| Compound | Symmetry | System | Functional | Volume [Å³/atom] | observed |
|---|---|---|---|---|---|
| ordered TaGe0.25Si1.75 | No. 99 | - | PBEsol | 15 | - |
| arsenic selenide | No. 12 | -1% strain applied along the [010] axis | HSE06+D3(BJ) | 22 | unstrained As2Se3 (C2/m): volume = 23.13 Å³/atom (diffraction) |
| Co3 Fe2 Ge1 | No. 164 | -2% strain applied along the [0001] axis | MACE-MPA-0 (machine-learned potential) | 12 | - |
| gallium vanadate | No. 63 | - | MS-B86bl | 12 | - |
| Pt1 Ti3 Zn2 | No. 164 | - | HSE06 | 15 | - |
| sulphur dioxide | No. 19 | - | PET-OMat-S+D3(BJ) (machine-learned potential) | 18 | SO2 (Aea2): volume = 18.45 Å³/atom (143 K, diffraction) |
| Al1 Hg3 La1 | No. 107 | biaxial ε∥ = +0.5%, (001) plane | LDA | 23 | - |
| C3 N2 Zr6 | No. 12 | - | r2SCAN+SOC | 14 | - |